Within hybrid DFT (HSE06), In4ScAlAs5N (space group P3m1) is found to have a calculated E_g of 0.21 eV.

a (010)-oriented WMo surface (space group Cmmm) (8.9 Å film) was studied in AM05, where its calculated E_g equals 0.00 eV.

Within SCAN, CsScBr3 (space group Pm-3m) is found to have a calculated E_g of 0.00 eV.

A two-dimensional (2D) nanosheet of TlGaSeTe (space group R3m) (2 layers) was studied in SCAN, where its calculated E_g equals 0.35 eV.

Within DFT (r2SCAN), a (11-20)-oriented Al2NP surface (space group P3m1) (5.2 Å film) is found to have a calculated E_g of 1.87 eV.

Experimentally, Al0.5In0.5N (alloy, wurtzite, P63mc) has an optical gap of 2.56 eV (film, sputtered on sapphire, degenerate n-type 10^20-10^21 cm-3, Burstein-Moss shifted). AlInN2 (space group P3m1) was studied in HSE06+D3(BJ), where its calculated E_g equals 1.97 eV.

D022 TaPd3 (space group I4/mmm) was studied in r2SCAN+rVV10, where its calculated E_g equals 0.00 eV.

Within HSE06@PBE, a (100)-oriented matlockite-type BaFCl surface (space group P4/nmm) (11.1 Å film) is found to have a calculated E_g of 6.19 eV.

Sn3GeO8 (space group Cmmm) was studied in mBJ, where its calculated E_g equals 2.59 eV.

Within HSE06@PBE, the (100) surface of GaAl2Sb2As (space group Imm2) (10.7 Å film) is found to have a calculated E_g of 1.30 eV.

a (010)-oriented Ni2AlAs surface (space group Pmc21) (11.1 Å film) was studied in DFT (PBE), where its calculated E_g equals 0.00 eV.

a (11-20)-oriented HfZrSe4 surface (space group R-3m) (4.9 Å film) was studied in DFT (PBEsol), where its calculated E_g equals 0.00 eV.

In experiments on Si0.5Ge0.5 (alloy, amorphous), the optical gap is 1.45 eV (film, hydrogenated a-Si,Ge:H, about 50 at.% Ge, glow discharge, Tauc plot). Within DFT (r2SCAN), SiGe (space group C2/m) is found to have a calculated E_g of 0.70 eV.

Sc2Al5InO12 (space group R3) was studied in DFT (PBEsol), where its calculated E_g equals 4.17 eV.

ZrMo3Se3Te5 (space group Pm) was studied in vdW-DF-C09, where its calculated E_g equals 0.00 eV.

Within rev-vdW-DF2, a two-dimensional (2D) nanosheet of SnSb2Te4 (space group R-3m) (2 layers) is found to have a calculated E_g of 0.34 eV.

Within HSE06@PBE, a (11-20)-oriented PbCdSSe surface (space group R3m) (8.3 Å film) is found to have a calculated E_g of 2.10 eV.

A slab model of the (010) surface of PdNiSi2 (about 11 Å thick (on the ordered crystal's own axes)) was studied in RPBE, where its calculated E_g equals 0.00 eV.

Within DFT (r2SCAN), a slab model of the (110) surface of RuIrSi2 (about 15 Å thick) is found to have a calculated E_g of 0.00 eV.

Within hybrid DFT (HSE06), a (100)-oriented alpha-CdSO4 surface (space group Pmn21) (13.2 Å film) is found to have a calculated E_g of 4.64 eV.

a (010)-oriented InGa3P2As2 surface (space group Cm) (10.0 Å film) was studied in PBE+D3(BJ), where its calculated E_g equals 0.90 eV.

As measured, SiO2 (phase not stated) has a band gap of 9.0 eV (indirect). Within HSE06@PBE, alpha-cristobalite SiO2 (space group P41212) is found to have a calculated E_g of 7.41 eV.

a (11-20)-oriented MnHgSeTe surface (space group P3m1) (4.4 Å film) was studied in hybrid DFT (HSE06) (remark: not the ground state), where its calculated E_g equals 1.98 eV.

The (010) surface of Li2TaNbO6 (space group Amm2) (6.6 Å film) was studied in DFT (PBEsol), where its calculated E_g equals 3.99 eV.

Within r2SCAN+rVV10, a (100)-oriented Ti2SiGe surface (space group C2/m) (8.7 Å film) is found to have a calculated E_g of 0.00 eV.

MgZnSi2O6 (space group R3) was studied in hybrid DFT (HSE06), where its calculated E_g equals 6.25 eV.

a (111)-oriented antifluorite Na2O surface (16.0 Å film) was studied in HSE06@PBE, where its calculated E_g equals 3.05 eV.

Pb2LaNbO6 (space group Pmm2) was studied in PBE0@PBE, where its calculated E_g equals 3.62 eV.

Experimentally, TiO2 (TiO2 (B), C2/m) has a band gap of 3.0 eV (n-type). Within PBEsol+U, the (110) surface of TiO2(B) (space group C2/m) (10.6 Å film) is found to have a calculated E_g of 3.12 eV.

When WSSe (P3m1) is measured, the optical gap is 1.9 eV (film, 1 layer, 0 K, photoluminescence). A sheet of 2H-WSSe (space group P63mc) (3 layers) was studied in DFT (r2SCAN), where its calculated E_g equals 0.39 eV.

a (001)-oriented RhCo surface (space group C2/m) (3.9 Å film) was studied in DFT (PBEsol), where its calculated E_g equals 0.00 eV.

Within DFT (PBEsol), a slab model of the (110) surface of CdTe (about 12 Å thick, with Se for the outermost Te) is found to have a calculated E_g of 0.92 eV.